{"formula": "Ti2GeO6", "sg": "C2", "xc": "revPBE", "remark": "doubtful: it includes the strain energy of another functional's geometry", "heat of formation [eV per atom]": -2.44}
{"formula": "ZrMoN2 (11-20)", "sg": "P-6m2", "case": "4.4 Å film", "xc": "DFT-PBEsol", "E_surf [J/m²]": 2.48}
{"formula": "SnMoS4", "sg": "P-6m2", "xc": "PBE+D3(BJ)", "heat of formation [eV per atom]": -0.54}
{"formula": "Ga6P2As3Sb", "sg": "P3m1", "case": "Sn-on-Ga substitution (Sn_Ga) (site 1 of 6), 1 in 18", "xc": "DFT-PBEsol", "lattice parameter a [Å]": 4.018, "lattice constant c [Å]": 19.86, "mean dopant–neighbour distance over the 4 closest atoms [Å]": 2.628, "relative change in mean atomic volume [%]": 1.773}
{"formula": "Ti2CO", "sg": "R-3m", "case": "neutral C self-interstitial (C_i), 28-atom cell", "xc": "DFT-PBEsol", "largest atomic shift in the host crystal [Å]": 0.357}
{"formula": "Sn2SeS", "sg": "P4/mmm", "xc": "DFT-r2SCAN", "remark": "doubtful: it includes the strain energy of another functional's geometry", "mixing energy relative to SnSe and SnS in the Fm-3m structure [meV atom⁻¹]": 13.78}
{"formula": "rhombohedral germanium(II) selenide", "xc": "DFT (LDA)", "atomic volume [Å3/atom]": 21.3, "experimental value": "GeSe (Pnma): volume = 22.57 Å³/atom (diffraction)"}
{"formula": "GaAl", "sg": "Aem2", "case": "(100) surface, 4.6 Å film", "xc": "r2SCAN+D3(BJ)", "calculated band gap [eV]": 0.00}
{"formula": "Ni2PAs (010)", "sg": "C2/m", "case": "3.5 Å film", "xc": "RPBE", "remark": "doubtful", "DOS within ~0.2 eV of E_F [states/eV per atom]": 0.407}
{"formula": "CdZnTe2 (110)", "sg": "I-42d", "case": "6.7 Å film", "xc": "HSE06@PBE", "calculated band gap [eV]": 2.28}
{"formula": "zinc-blende AlAs", "sg": "F-43m", "case": "(110) surface, 14.1 Å film", "xc": "HSEsol", "electron affinity [eV]": 4.35, "experimental value": "AlAs (F-43m): electron affinity = 3.5 eV (300 K)"}
{"formula": "B1 lithium bromide (001)", "case": "8.1 Å film", "xc": "PET-OMat-S (machine-learned potential)", "E_surf [J/m²]": 0.10}
{"formula": "ditantalum pentoxide (Ta2O5)", "sg": "Cmmm", "xc": "HSE06@PBE", "calculated smallest direct gap [eV]": 4.556, "experimental value": "Ta2O5 (Amm2): band gap = 4.0 eV (powder, diffuse reflectance)"}
{"formula": "TiNiSi2", "sg": "Pmn21", "case": "(100) surface, 7.6 Å film", "xc": "DFT (LDA)", "work function [eV]": 4.46}
{"formula": "lithium metagermanate (Li2GeO3)", "sg": "Cmc21", "case": "Si-on-Ge substitution (Si_Ge), 1 in 6", "xc": "DFT-PBE", "energy of substitution [eV]": -3.33}
{"formula": "ZrTiSe2Te2", "sg": "Pm", "case": "sheet, 2 layers", "xc": "DFT-r2SCAN", "work function [eV]": 5.11}
{"formula": "Li3N-type trisodium nitride", "case": "C-on-N substitution (C_N), 1 in 8", "xc": "SevenNet-l3i5 (machine-learned potential)", "energy of substitution [eV]": 2.32}
{"formula": "Pt2CuAl6 (100)", "sg": "I4/mmm", "case": "4.2 Å film", "xc": "SevenNet-0 (machine-learned potential)", "E_surf [J/m²]": 1.14}
{"formula": "SiGe3N4O2", "sg": "P1", "xc": "DFT-PBEsol", "⟨ε_∞⟩": 3.897, "direction-averaged n(0)": 1.974}
{"formula": "Ge5SSe2Te2 (010)", "sg": "Cm", "case": "6.0 Å film", "xc": "revTPSS", "remark": "doubtful: the cell's symmetry or starting geometry may have kept it from a lower structure", "valence band maximum below the vacuum level [eV]": 4.81}
{"formula": "C54 titanium disilicide (010)", "sg": "Fddd", "case": "8.3 Å film", "xc": "DFT-PBE", "average nearest-neighbour interatomic distance [Å]": 2.515, "film thickness measured between the outermost atomic centers [Å]": 7.167, "minimum interatomic distance [Å]": 2.502}
{"formula": "WMoS4", "sg": "R3m", "case": "In-on-Mo substitution (In_Mo), 1 in 4", "xc": "PBE+D3(BJ)", "lattice parameter a [Å]": 3.226, "lattice constant c [Å]": 35.51, "mean dopant–neighbour distance over the 6 closest atoms [Å]": 2.537, "relative change in mean atomic volume [%]": 2.977}
{"formula": "Rb3Cr2Cl9", "sg": "P63/mmc", "case": "neutral Cr self-interstitial (Cr_i), 28-atom cell, from the pure elements", "xc": "DFT (LDA)", "remark": "doubtful: it includes the strain energy of another functional's geometry", "ΔE_f [eV]": 0.87}
{"formula": "InSc3Al2N6", "sg": "Cm", "xc": "HSEsol", "calculated band gap [eV]": 3.45}
{"formula": "In2AlN3 (010)", "sg": "Imm2", "case": "15.2 Å film", "xc": "HSE06@PBE", "electron affinity [eV]": 4.32}
{"formula": "CaMgS2 (10-10)", "sg": "R-3m", "case": "5.6 Å film", "xc": "PBE+D3", "remark": "doubtful: it includes the strain energy of another functional's geometry", "E_surf [J/m²]": 0.99}
{"formula": "Ga2AlInO6", "sg": "R3", "xc": "DFT-PBEsol", "polycrystalline longitudinal elastic wave velocity v_l [km/s]": 7.238, "polycrystalline shear wave velocity [km/s]": 3.871, "Debye characteristic temperature from elastic data [K]": 596.3}
{"formula": "Fe3Rh3SiGe2", "sg": "P-6", "xc": "DFT-r2SCAN", "calculated band gap [eV]": 0.00}
{"formula": "eta2-AlCu", "sg": "C2/m", "case": "(100) surface, 15.9 Å film", "xc": "DFT-r2SCAN", "DOS within ~0.2 eV of E_F [states/eV per atom]": 0.255}
{"formula": "Al4Sb3N", "sg": "P-43m", "xc": "DFT-r2SCAN", "DOS within ~0.4 eV of E_F [states/eV per atom]": 0.299}
{"formula": "disodium triselenide (Na2Se3)", "sg": "Cmc21", "xc": "DFT (LDA)", "heat of formation [eV per atom]": -0.65}
{"formula": "CoPtSi2 (100)", "sg": "Pmn21", "case": "8.6 Å film", "xc": "MACE-MPA-0 (machine-learned potential)", "E_surf [J/m²]": 1.87}